DFT results

Task: estimate the MACE-MPA-0+D3(BJ) (machine-learned potential) result for InScO3 (R32).
Answer: volume 12.4 Å^3/atom

Task: estimate the PBEsol result for a two-dimensional crystal of BiSb3Se3Te3 (+2.4% biaxial strain in its plane) (remark: doubtful).
Answer: ionisation energy 5.13 eV

Q: What does PBEsol give for Co3InO6 (R3) (remark: doubtful)?
A: The theoretical band gap Eg is 0.40 eV.

Task: estimate the PET-OMat-S (machine-learned potential) result for Nb2RuCu (P4/mmm) (remark: without LO-TO splitting).
Answer: top zone-centre optical mode 220 cm-1

Q: What does optB86b-vdW give for W2IrAg (Pmm2) (at 6 GPa)?
A: The volume is 15.1 Å^3/atom.

Task: estimate the PBEsol result for Cd3In2GeO8 (Cm) (remark: doubtful: the gap is so narrow that the bands may be inverted).
Answer: harmonic mean of the directional hole effective masses 4.073 m_0

Q: What does MS2 give for fcc Ni?
A: The net spin moment is 0.74 Bohr magnetons per atom.
Experiment gives Ni (Fm-3m) a saturation moment per atom of 0.61 μB (fcc, 0 K).

Q: What does GFN1-xTB (tight binding) give for BAs (P63/mmc)?
A: The volume is 17.1 Å^3/atom.
In experiments on BAs (F-43m), the volume is 13.63 Å³/atom (diffraction).

Q: What does PBE+D3 give for ε-Ag3Sn?
A: The density of states within about 0.2 eV of the Fermi energy is 0.289 states/eV per atom.

Q: What does r²SCAN+D4 give for In4Te2SeS (P3m1)?
A: The theoretical band gap Eg is 0.60 eV.

Task: estimate the rev-vdW-DF2 result for Y3Al2InN6 (P31m).
Answer: harmonic mean of the directional hole effective masses 2.301 m_0

Task: estimate the PBE0 result for HfTiO4 (I-4m2) (at 5 GPa).
Answer: theoretical Eg (direct) 4.955 eV

Task: estimate the rev-vdW-DF2 result for a two-dimensional crystal of SnPtS2Se2 (+1% uniaxial strain in its plane, at right angles to a shortest lattice vector).
Answer: theoretical band gap Eg 0.90 eV

Task: estimate the HSE06 result for LuYTi2O6 (P4/mmm).
Answer: theoretical band gap Eg 0.00 eV

Task: estimate the PBE+D3(BJ) result for α-SnO (P4/nmm) (+3.6% biaxial strain in the (001) plane).
Answer: E_strain 20.69 meV per atom and mean in-plane stress σ∥ (positive = tensile) 5.183 GPa

Q: What does r2SCAN give for Pb3Si5 (Amm2) (+1.2% shear strain between [001] and [010])?
A: The theoretical band gap Eg is 0.00 eV.

Q: What does MACE-MPA-0 (machine-learned potential) give for HfWO5 (Pmn2_1) (+2% biaxial strain in the (100) plane, other dimensions held)?
A: The E_strain is 13.79 meV per atom and the mean in-plane stress σ∥ (positive = tensile) is 6.972 GPa.

Task: estimate the AM05 result for Na2Mn2PAs (P4mm) (spins alternating (001) planes).
Answer: net spin moment 0.00 Bohr magnetons per atom

Q: What does GW (G0W0 from PBE) give for cubic double perovskite Cs2NaBiF6?
A: The theoretical Eg (direct) is 7.870 eV.

Q: What does rev-vdW-DF2 give for Mo4Se3Te5 (Pm) (at 8 GPa) (remark: doubtful: the average over energy may be far from the value at the Fermi level itself, and can even change the other way)?
A: The density of states within about 0.4 eV of the Fermi energy is 0.346 states/eV per atom.

Q: What does r2SCAN give for Pb2CdSeTe2 (I4mm) (+3% biaxial strain in the (001) plane, other dimensions held)?
A: The mean distance to the closest neighbouring atom is 2.986 Å, the smallest first-neighbour distance of cadmium is 2.791 Å and the maximum first-shell Cd–neighbour separation r_max is 3.248 Å.

Q: What does PBEsol give for WMo (P2/m) (+1% biaxial strain in the (001) plane)?
A: The volume is 15.7 Å^3/atom.

Task: estimate the rVV10 result for Mn2AsBr (P3m1) (at 1 GPa).
Answer: volume 22.6 Å^3/atom

Task: estimate the r2SCAN result for LaYAl2O6 (I-42m) (-1.6% uniaxial strain along [100]).
Answer: harmonic mean of the directional hole effective masses 1.013 m_0